DFT results

* PbSn₇Te₈ [R3m]: r²SCAN+rVV10 bulk modulus B0 36 GPa
* Yb₂Mo₃O₁₂ [P4̄2₁m]: r²SCAN (remark: the magnetic order is undecided) magnetization M 0.12 μB/atom
* MnNi₃N [Pm3̄m]: r²SCAN magnetization M 1.08 μB/atom
* Ag₂Nb₁₃S₂₄ [P3m1]: r²SCAN cell volume per atom 20.5 A^3/atom
* Li₂TbYTe₄ [C2/m]: r²SCAN+rVV10 mass per unit volume 5.61 g cm⁻³
* Cs18O4Te3 [P21/m]: r²SCAN+rVV10 (remark: the magnetic order is undecided) maximum local magnetic moment 0.03 μB, volume magnetization μ0M 0.02 T, abs((N_↑ − N_↓)/(N_↑ + N_↓)) at EF 17 %
* Li₃TaO₄ [I4̄3m]: HSE06 calculated Eg 6.04 eV; vs measured: Li3TaO4 (alloy, Fm-3m): band gap 4.65 eV
* Pd₉B [P3̄1m]: r²SCAN shear elastic modulus 43 GPa, tensile modulus 119 GPa
* Zr₄Mn₃Fe₃Si₂ [P6̄m2]: r²SCAN calculated Eg 0.00 eV
* Zr₄Ni₃Ge [Pm]: PBEsol magnetization M 0.00 μB/atom
* Sn [Ia3̄]: r²SCAN+rVV10 mass per unit volume 6.23 g cm⁻³, E_coh 3.39 eV atom⁻¹, electronic density of states at the Fermi level N(EF) 0.193 per eV per atom; vs measured: Sn (I41/amd): cohesive energy 302.1 kJ/mol (atomization enthalpy at 298 K); Sn (β (white), I41/amd): density 7290 kg/m³ (293 K)
* Pd₂ZnSi [P2₁]: r²SCAN formation energy per atom -0.55 eV atom⁻¹